cubic InFeGd3 in Pm-3m by r2SCAN (remark: doubtful) => electronic density of states near the Fermi level (within about 0.2 eV) 0.730 states/eV per atom, degree of spin polarisation around EF 27.94 %, maximum local spin moment 7.111 μ_B
rhombohedral triiron tetrasulfide in R-3m, on the lattice of Bi3S4 by rVV10 => net spin moment 0.87 Bohr magnetons per atom; vs expt.: unstrained Fe3S4 (Fd-3m): saturation moment per atom = 0.5343 μB (powder, 5 K, magnetometry)
rhombohedral Ti2HgC in R-3m by PBEsol => E_f -0.69 eV per atom
Na4Y2ScInS8 in C2/m, +2% biaxial strain in the (100) plane by PET-OMat-S+D3(BJ) (machine-learned potential) => V/N 21.6 Å³ per atom
tetragonal HgCu3Au4 in I4/mmm by MACE-MPA-0 (machine-learned potential) => C44 31.54 GPa, Poisson's ratio (Hill) 0.408, longitudinal wave speed cL in a polycrystal 3.126 km/s, polycrystalline shear wave velocity 1.234 km/s, Debye temperature from elastic constants 164.1 K
orthorhombic HfBaSe3 in Amm2 by SCAN => hole effective mass (harmonic mean over directions) 0.482 mₑ, optical transition energy (median) 3.578 eV
cubic potassium tantalum oxide, +1% biaxial strain in the (110) plane by r2SCAN => electron effective mass 0.42 mₑ; vs expt.: KTaO3 (Pm-3m): electron mass = 0.5 m_e (density-of-states, degenerate n-type, Schottky barrier tunnelling)
rhombohedral CrCaF6 in R-3 by r2SCAN (remark: doubtful) => calculated bandgap 0.72 eV